First-principles data

delta-Sb2Te | r2SCAN-L | mean density of states in a window of roughly ±0.2 eV centred on EF: 0.072 states/eV per atom
Zr5Se4 (space group I4/m), -2% uniaxial strain along [110] | r2SCAN meta-GGA | mean density of states in a window of roughly ±0.2 eV centred on EF: 0.590 states/eV per atom | strain-induced change in total energy: 2.261 meV per atom | applied uniaxial stress (σ > 0 for tension): -1.620 GPa
orthorhombic ordered Mg0.75Hg0.25Se (space group #25), in the unit cell of Cd3HgSe4 | HSE06 hybrid DFT (remark: doubtful) | hole effective mass mh* harmonically averaged over directions: 0.712 m0
tetragonal MnPt3 (space group #123), (001) biaxial strain, ε = +1.6% | r2SCAN meta-GGA | volume: 15.2 Å3/atom [experiment: unstrained MnPt3 (Pm-3m): volume 14.83 Å³/atom (diffraction)]